Task: estimate the GAM result for cubic Sc<sub>2</sub>GeTe<sub>4</sub> (Fd-3m, No. 227).
Answer: bulk modulus 34 GPa

Task: estimate the DFT-PBEsol result for Ta2NbGa2 (P4/mbm).
Answer: bulk modulus 194 GPa

Task: estimate the PET-OMAD-S (machine-learned potential) result for Sr2Cu2SiGe3 (Amm2).
Answer: bulk modulus 66 GPa

Task: estimate the DFT-PBEsol result for monoclinic ordered RbTe<sub>0.75</sub>Se<sub>0.25</sub> (Pm, No. 6).
Answer: bulk modulus 15 GPa

Task: estimate the DFT-HSE06 result for ZnZrPd2 (P63/mmc).
Answer: bulk modulus 148 GPa

Q: What does rev-vdW-DF2 give for 1T-TaS2 (P-3m1)?
A: The bulk modulus is 49 GPa.

Task: estimate the HSE12s result for ScCuAlSn (Pmmm).
Answer: bulk modulus 86 GPa

Task: estimate the DFT-PBEsol result for cubic SnCuAgY (F-43m, No. 216).
Answer: bulk modulus 93 GPa

Task: estimate the DFT-PBEsol result for tetragonal Zr<sub>2</sub>TaHfGe<sub>2</sub> (P4mm, No. 99).
Answer: bulk modulus 144 GPa

Task: estimate the DFT-PBEsol result for rhombohedral BiCsS<sub>2</sub> (R3m, No. 160) (on the lattice of RbBiS2).
Answer: bulk modulus 53 GPa

Task: estimate the DFT-r2SCAN result for hexagonal Al<sub>6</sub>Ga<sub>2</sub>Ir (P-62m, No. 189).
Answer: bulk modulus 92 GPa

Task: estimate the DFT-r2SCAN result for YCu (Cmcm) (on the lattice of YAu).
Answer: bulk modulus 42 GPa
When unstrained YCu (Pm-3m) is measured, the bulk modulus is 70.1 GPa (single crystal, from measured single-crystal elastic constants).

Task: estimate the DFT-PBEsol result for tetragonal SnMn<sub>8</sub> (I4/mmm, No. 139).
Answer: bulk modulus 249 GPa

Q: What does MACE-MPA-0 (machine-learned potential) give for monoclinic AuPd<sub>3</sub>Ti<sub>4</sub> (Pm, No. 6)?
A: The bulk modulus is 136 GPa.

Q: What does PET-OMat-S (machine-learned potential) give for Co8NiPt (P3m1)?
A: The bulk modulus is 176 GPa.

Q: What does DFT-PBEsol give for tetragonal lithium orthothiophosphate (Li<sub>3</sub>PS<sub>4</sub>) (I-42m, No. 121)?
A: The bulk modulus is 35 GPa.

Task: estimate the PET-OMat-S (machine-learned potential) result for orthorhombic ordered ZnSn<sub>0.5</sub>Ge<sub>0.5</sub>As<sub>2</sub> (Aem2, No. 39).
Answer: bulk modulus 53 GPa

Q: What does DFT-r2SCAN give for rutile GeO2 (P42/mnm)?
A: The bulk modulus is 255 GPa.
As measured, GeO2 (P42/mnm) has a bulk modulus of 265 GPa (rutile, single crystal, isothermal, K' assumed 4, diamond anvil cell XRD).

Task: estimate the SevenNet-0 (machine-learned potential) result for LuAg5 (C2/m).
Answer: bulk modulus 77 GPa

Task: estimate the DFT-PBEsol result for orthorhombic CuAuPtSc (Pmmm, No. 47) (on the lattice of ScPtNiCu).
Answer: bulk modulus 289 GPa

Task: estimate the PET-MAD-S 1.6 (machine-learned potential) result for monoclinic AgRu<sub>5</sub>Mo<sub>4</sub> (C2/m, No. 12).
Answer: bulk modulus 237 GPa

Task: estimate the DFT-HSE06 result for D022 Pt<sub>3</sub>V.
Answer: bulk modulus 224 GPa

Task: estimate the DFT-r2SCAN result for rhombohedral Al<sub>2</sub>MgGeO<sub>6</sub> (R3, No. 146).
Answer: bulk modulus 227 GPa

Q: What does PET-MAD-S 1.6 (machine-learned potential) give for CuAgCdSnSe2Te2 (P1)?
A: The bulk modulus is 47 GPa.